Formula; Symmetry; Case; experiment; Functional; Remark; Result
SnPb3Te4; Pm-3m; -; -; DFT-LDA; -; volume 32 Å³/atom
ZnAu2SiS4; #31; biaxial ε∥ = -2.4%, (001) plane; -; HSE06 hybrid DFT; -; lowest optical phonon at the zone centre (negative if imaginary) -34.96 cm⁻¹
Au2IrRu; #119; -; -; HSE06 hybrid DFT; -; "density of states within about 0.2 eV of the Fermi level 0.778 states/eV per atom; mean Fermi velocity 3.609 10⁵ m/s; shear modulus (Hill average) 63.70 GPa; Young's modulus (Hill average) 176.1 GPa; elastic constant C11 317.8 GPa; elastic constant C12 218.9 GPa"
MgNiP; P4/nmm; -; -; OFR2; -; formation energy -0.6 eV/atom
ordered Mg0.75Zn0.25O; #47; biaxial ε∥ = +1.2%, (001) plane; -; r²SCANh; -; calculated smallest direct gap 5.127 eV
AlIn3P2As2; #156; -; -; DFT-LDA; -; calculated band gap 0.3 eV
IO2F; #9; biaxial ε∥ = +2%, (010) plane; -; HSE06+D3(BJ); "doubtful: it relaxed to a cell whose proportions differ from the given one's by over 8%; without LO-TO splitting"; highest zone-center phonon frequency 923 cm-1
Au2AgGa; I4/mmm; -; -; HSE03+SOC; -; "density of states within about 0.2 eV of the Fermi level 0.304 states/eV per atom; mean Fermi velocity 10.82 10⁵ m/s"
AlN; #225; at a pressure of 10 GPa; AlN (P63mc) at ambient pressure: volume = 10.43 Å³/atom (diffraction); PET-OMat-S (machine-learned potential); -; volume 8 Å³/atom
ZrHfCTe; #187; -; -; DFT (PBEsol); -; volume 17 Å³/atom
Mo2W; #2; -; -; PET-MAD-S 1.6 (machine-learned potential); without LO-TO splitting; highest zone-center phonon frequency 221 cm-1
AgLaSr2F8; #139; -; -; RS-DDH; -; calculated smallest direct gap 7.974 eV
SnPb3SSe3; #8; -; -; PET-MAD-S 1.6 (machine-learned potential); -; "shear modulus (Hill average) 21.50 GPa; Young's modulus (Hill average) 54.48 GPa; Poisson's ratio (Hill average) 0.267; longitudinal speed of sound in a polycrystal 3.029 km/s; transverse speed of sound in a polycrystal 1.708 km/s; elastic Debye temperature 185.3 K"
Cu3PtTa2; #166; -; -; DFT (PBEsol); without LO-TO splitting; highest zone-center phonon frequency 354 cm-1
CuMgF4; #14; -; -; PBEsol+SOC; -; net magnetic moment 0.2 μB/atom
Al2In2P3Sb; #25; -; -; DFT (PBEsol); doubtful; hole mass (harmonic mean over directions) 0.314 m_e
ordered Mg0.5Zn0.5O; #31; biaxial ε∥ = +1.6%, (001) plane; -; HSE06+BSE; -; refractive index at 589 nm with excitons 1.933
SnInAgTa; #47; -; -; DFT (PBEsol); -; bulk modulus 118 GPa
Nb2HfSe5Te; #8; -; -; mTASK; -; density of states within about 0.2 eV of the Fermi level 0.469 states/eV per atom
Ag2CdGeS2Te2; Fmm2; -; -; DFT (PBEsol); -; lowest optical phonon at the zone centre (negative if imaginary) 18.39 cm⁻¹
Mg2BeO3; Cc; -; -; DFT (PBEsol); -; elastic Debye temperature 697.0 K
ScZn2Ga; P4/mmm; -; -; r2SCAN meta-GGA; -; "density of states within about 0.2 eV of the Fermi level 0.520 states/eV per atom; mean Fermi velocity 6.321 10⁵ m/s; Drude plasma energy (mean over directions) 6.374 eV; Drude plasma energy (in the basal plane) 6.313 eV; Drude plasma energy (along c) 6.493 eV; resistivity times mean free path, ρλ (mean over directions) 9.094 10⁻¹⁶ Ω m²"
In3PBi2; #156; -; -; DFT (PBEsol); "doubtful; metallic, and in good metals electrons carry most of the heat; the lattice part leaves out scattering by electrons, so may be too high"; "mean lattice thermal conductivity at 300 K 1.564 W/(m K); lattice thermal conductivity across the c axis at 300 K 1.688 W/(m K); lattice thermal conductivity along the c axis at 300 K 1.317 W/(m K); mean lattice thermal conductivity at 300 K with a single isotope of each element 1.565 W/(m K)"
AlFe; #74; biaxial ε∥ = +3%, (001) plane; -; DFT (PBEsol); -; net magnetic moment 0.9 μB/atom
VAuS2; #166; -; -; PBEsol+DMFT; -; "largest lasting moment of a d shell in the paramagnet 0.331 μB; largest instantaneous moment of a d shell 1.868 μB; mass enhancement of the quasiparticles 1.310"
Bi3Rb3Te2SSe3; #8; -; -; HSE06 hybrid DFT; -; calculated band gap 1.6 eV
TlAs; #129; -; -; rVV10; -; "density 8.734 g/cm³; mean distance to the nearest neighbour 3.030 Å; lattice constant a 4.848 Å; lattice constant c 4.519 Å; mean distance from the Tl site to its 4 nearest neighbours 3.030 Å"
LiO; #187; -; LiO (P63/mmc): optical gap = 3.0 eV (powder, 295 K, UV/Vis diffuse reflectance); HSE06 hybrid DFT; -; calculated band gap 4.2 eV
Zr2VCN2; Cm; -; -; DFT (PBEsol); -; "density of states within about 0.2 eV of the Fermi level 0.756 states/eV per atom; shear modulus (Hill average) 99.62 GPa; Young's modulus (Hill average) 261.8 GPa; Drude plasma energy (mean over directions) 2.535 eV; resistivity times mean free path, ρλ (mean over directions) 15.58 10⁻¹⁶ Ω m²; Poisson's ratio (Hill average) 0.314"
TiC; #187; -; TiC (Fm-3m): volume = 10.13 Å³/atom (diffraction); HISS; -; volume 10 Å³/atom
Sc4S; #166; -; -; DFT (PBEsol); -; lowest optical phonon at the zone centre (negative if imaginary) 80.75 cm⁻¹
ZrHfN2O; #107; at a pressure of 12 GPa; -; HSE06+BSE; -; refractive index at 589 nm with excitons 2.484